First-principles data

[PBE+U] Rb2NaNiF6 [Fm-3m, cubic]: cell volume per atom = 15.5 Å³ per atom
[GGA-PBEsol] InGa3Al2P6 [R3]: lowest q = 0 optical phonon frequency ν_opt (minus sign if imaginary) = 68.77 cm^-1
[GGA-PBE] gallium antimonide: incompressibility = 45 GPa [observed: bulk modulus = 57 GPa]
[rigid-ion Morse (force field)] θ-alumina [C2/m, monoclinic], under uniaxial strain of +1% in the [010] direction, other dimensions fixed (remark: without LO-TO splitting): highest optical phonon frequency at Γ = 924 cm^-1 [observed: unstrained Al2O3 (corundum, R-3c): highest zone-centre phonon = 751 cm⁻¹ (ceramic, Raman backscattering)]